DFT results

ordered Mg0.25Zn0.75O (space group P3m1) by rSCAN -> calculated max. energy gap near E_F 1.552 eV, calculated energy gap between occupied and unoccupied states 1.552 eV; vs experiment: Mg0.25Zn0.75O (alloy, P63mc): band gap 3.83 eV (film, optical absorption)
MgGeTi2O6 (space group R3) by DFT (PBEsol) -> lattice parameter a 5.146 Å, cell length c 14.22 Å
Pb, (0001)-cut slab, about 12 Å thick, with lithium in place of the outermost lead by DFT (PBEsol) (remark: doubtful) -> DOS near E_F (about ±0.2 eV) 0.632 states/eV per atom
Pb3S2Se (space group I4/mmm), neutral vacancy on the Pb sublattice (VPb) (next to 5 S and 1 Se), 30 atoms per supercell, pure elements as reference by PET-OMat-S (machine-learned potential) -> ΔE_f 1.85 eV
Cs2AgYCl6 (space group Fm-3m), Ce atom occupying an Y lattice site (CeY), on 1 of 4 sublattice sites by MACE-MPA-0 (machine-learned potential) -> substitution energy 0.28 eV
(010) FeNiB2 surface (space group Pmn21), 15.6 Å thick layer by DFT (PBEsol) (remark: doubtful) -> calculated VBM–CBM gap 0.00 eV
Fe3Ni (space group Cmmm), (010) surface, 3.9 Å film by WC (remark: doubtful: it includes the strain energy of another functional's geometry) -> E_surf 2.59 J/m²
InGa2As3 (space group P3m1), C substituting for As (site 5 of 6), 1 in 18 by DFT (PBE) -> substitution energy 2.42 eV
ordered In0.5Ga0.25Al0.25P (space group P3m1) by DFT (PBE) -> lattice parameter a 4.044 Å, cell length c 13.35 Å
(010) Be3Zn3S4Se2 surface (space group Cm), 5.6 Å thick layer by HSE06@PBE -> calculated direct gap E_g,dir 3.344 eV
MoPt2-type VNi2, neutral vacancy on the vanadium sublattice (v_V), 27-atom supercell by DFT (PBEsol) -> DOS near E_F (about ±0.4 eV) 0.980 states/eV per atom
ordered Sn1.5Ge0.5SiN4 (space group Imm2), neutral vacancy on the Sn sublattice (VSn) (6-fold site), 28-atom supercell by DFT (PBEsol) -> average nearest-neighbor outward relaxation at the defect site 0.053 Å, greatest distance moved by any host atom 0.115 Å
orthorhombic InS, neutral S self-interstitial (S_i), 32-atom supercell by DFT (PBEsol) (remark: doubtful: the k-points may have missed a band edge, or a crossing of bands) -> calculated max. energy gap near E_F 1.140 eV, calculated energy gap between occupied and unoccupied states 1.140 eV; vs experiment: undoped InS (Pnnm): band gap 1.9 eV (single crystal, 300 K, optical measurements)
GaAs by DFT (PBEsol) -> arithmetic mean of the Voigt and Reuss shear moduli 41.74 GPa, Young's modulus (Voigt–Reuss–Hill average) 104.7 GPa, C11 109.5 GPa, C12 51.36 GPa, C44 53.18 GPa, Poisson's ratio (Hill) 0.254; vs experiment: shear modulus 46.6 GPa, Young's modulus 123 GPa, C11 118.8 GPa (single crystal, 293 K, ultrasonic), C12 53.8 GPa (cubic, single crystal), C44 59.5 GPa (zinc blende, single crystal, 300 K), Poisson's ratio 0.25
(11-20) ordered In0.2Ga0.4Al0.4Sb surface (space group R3m), 4.4 Å thick layer by DFT (PBEsol) -> calculated VBM–CBM gap 1.15 eV
(11-20) ordered In0.25Ga0.25Al0.5N surface (space group P3m1), 8.1 Å thick layer by DFT-LDA -> valence band maximum below the vacuum level 5.76 eV